First-principles data

crystal & symmetry & system & theory & volume [A^3/atom] & lab value \\
\hline
Ba$_{2}$AlNbO$_{6}$ & #225 & uniaxial [111] strain of +2.4% & PBEsol & 12.7 & - \\
ZrMo$_{3}$S$_{6}$Te$_{2}$ & #156 & - & r2SCAN+D3(BJ) & 20.6 & - \\
WNi$_{6}$Zn & #123 & under biaxial strain of +2% in the (001) plane & TM & 11.4 & - \\
ZrSiO$_{4}$ & #119 & - & r²SCAN & 11.4 & ZrSiO4 (I41/amd): volume 10.99 Å³/atom (diffraction) \\
Heusler Co$_{2}$MnGa & - & uniaxial [111] strain of +4.5% & r²SCAN & 11.8 & - \\
NaBiSn$_{2}$O$_{6}$ & #44 & - & MACE-MPA-0 (machine-learned potential) & 13.2 & - \\
WAl$_{3}$ & #221 & - & r2SCAN+SOC & 14.9 & - \\
AgNi4Sn & F-43m & - & optB86b-vdW & 13.3 & - \\
W4AlGa & Cmmm & - & HSE06 & 15.4 & - \\
Al$_{2}$NP & #160 & under biaxial strain of -3% in the (0001) plane & rSCAN & 14.2 & - \\
Bi$_{2}$Pt & #225 & - & PBEsol & 25.8 & Bi2Pt (Pa-3): volume 25.09 Å³/atom (diffraction) \\
Al$_{3}$NPAs & #44 & - & LAK & 17.4 & - \\
ordered WS$_{1.5}$Se$_{0.5}$ & #6 & - & rVV10 & 19.3 & - \\
In$_{5}$P$_{2}$As$_{2}$Sb & #160 & - & PET-MAD-S 1.6 (machine-learned potential) & 28.5 & - \\
ZrHfZn & #107 & - & N12 & 19.6 & - \\
NaHgSbS$_{4}$ & #82 & - & HSE12s & 29.9 & - \\
B4P2AsSb & Amm2 & - & r²SCAN & 13.7 & - \\
LaTeBr & #129 & - & HSE06 & 30.6 & - \\
Cs$_{3}$KAu$_{2}$AsP & #6 & - & optB88-vdW & 35.0 & - \\
ZrAu$_{5}$Sb & #123 & - & rev-vdW-DF2 & 20.8 & - \\
Li2GeF6 & P-31m & - & SevenNet-l3i5 (machine-learned potential) & 10.3 & Li2GeF6 (P321): volume 10.48 Å³/atom (diffraction) \\
delta-Al$_{3}$Ni$_{2}$ & - & uniaxial [11-20] strain of -1% & MEAM (force field) & 13.9 & - \\
Ti$_{4}$O & #221 & - & LDA+U & 14.6 & - \\
Cd$_{3}$STe$_{2}$ & #44 & under biaxial strain of -2% in the (001) plane & r²SCAN & 31.2 & - \\